| formula | space group | case | measured | method | remark | result |
|---|---|---|---|---|---|---|
| cubic Mg2Ge | - | - | band gap 0.57 eV (0 K, indirect) | hybrid DFT (HSE06) | - | computed widest gap in the density of states around E_F 0.528 eV; computed highest occupied to lowest unoccupied eigenvalue gap 0.528 eV |
| L10 AuCu | P4/mmm, no. 123 | (110) surface plane, 4.0 Å thick film | - | DFT-PBEsol | - | E_vac − E_F 5.22 eV |
| PtSeTe | P3m1, no. 156 | (11-20) surface plane, 3.9 Å thick film | - | DFT-PBEsol | - | computed E_g 0.00 eV |
| WMoS3Se | P3m1, no. 156 | Sb on the Mo site, 1 in every 4 substituted | - | rVV10 | - | maximum atom-resolved spin moment 0.207 μB |
| In6NP5 | P2, no. 3 | neutral vacancy on the In sublattice (next to 1 N), supercell size: 24 atoms, reference: pure elements | - | DFT (r2SCAN) | doubtful: it includes the strain energy of another functional's geometry | energy of formation 4.57 eV |
| Sn2ZnO3 (tin zinc oxide) | P21/m, no. 11 | - | - | PBE+D3(BJ) | - | average volume per atom 17.2 Å3/atom |
| ordered NiGe0.5Si0.5 | - | (010)-cut slab, around 12 Å in thickness, indices relative to the ordered structure's axes, outermost Ge exchanged for Ta | - | DFT-PBE | - | E_vac − E_F 4.41 eV |
| CaNiZnP2 (calcium nickel zinc phosphide) | I-4m2, no. 119 | (100) surface plane, 7.7 Å thick film | - | PBE+rVV10L | doubtful: it includes the strain energy of another functional's geometry | γ_surf 0.99 J m-2 |
| Ba2FeNbO6 (barium iron niobium oxide) | P4/mmm, no. 123 | Pb on the Ba site, 1 in every 6 substituted | - | r2SCAN+rVV10 | not the ground state | density of states within about 0.4 eV of the Fermi energy 0.108 states/eV per atom; spin polarisation of the electronic states near the Fermi level -35.86 %; net magnetic moment of the simulation cell (spin only) 14.28 μB; maximum atom-resolved spin moment 3.796 μB |
| rutile CrO2 | P42/mnm | neutral H interstitial, 24-atom cell, Cr-rich | - | DFT (r2SCAN) | - | energy of formation -1.09 eV |
| HfZrGe2O8 | I-4m2, no. 119 | Sb on the Ge site (site 1 of 2), 1 in every 6 substituted | - | DFT-PBEsol | - | computed widest gap in the density of states around E_F 2.527 eV; computed highest occupied to lowest unoccupied eigenvalue gap 0.000 eV |
| TiAlAs | Fdd2 | - | - | PW91 | - | density of states within about 0.2 eV of the Fermi energy 0.358 states/eV per atom |
| NbS2 (niobium sulfide) | P-3m1, no. 164 | - | NbS2 (P-3m1): a = 3.42, c = 5.938 Å (film, 293 K, synchrotron powder XRD); NbS2 (phase not stated): density 4.4 g/cm³ | PBE+D3(BJ) | - | lattice constant a 3.317 Å; unit-cell parameter c 5.723 Å; density ρ 4.783 g/cm³; average distance from each atom to its closest neighbor 2.467 Å; average interlayer distance d 5.723 Å |
| InBP2 | P3m1, no. 156 | (11-20) surface plane, 7.3 Å thick film | - | DFT-PBEsol | doubtful: it includes the strain energy of another functional's geometry | γ_surf 0.18 J m-2 |
| ZrS (zirconium sulfide) | - | (10-10)-cut slab, t ≈ 12 Å, outermost S atoms replaced with Se | - | DFT-PBEsol | - | E_vac − E_F 3.90 eV |
| ordered PbS0.8Se0.2 | C2/m, no. 12 | (100) surface plane, 12.3 Å thick film | - | DFT-PBE | - | electron affinity (EA) 3.79 eV |